Formula	Space group	System	Functional	Volume [Å³/atom]	experiment
vacancy-ordered double perovskite Cs2SnCl6	Fm-3m	+0.75% biaxial strain in the (001) plane	AM05	34	unstrained Cs2SnCl6 (Fm-3m): volume 30.78 Å³/atom (diffraction)
cubic perovskite BaTiO3	-	-2.4% uniaxial strain along [110]	DFT (r2SCAN)	13	unstrained BaTiO3 (Pm-3m): volume 12.89 Å³/atom (diffraction)
rhombohedral Hf3Si3N8	R3	-	MACE-MPA-0+D3(BJ) (machine-learned potential)	11	-
tetragonal VIrO4	I41md	-	PBE+U	11	-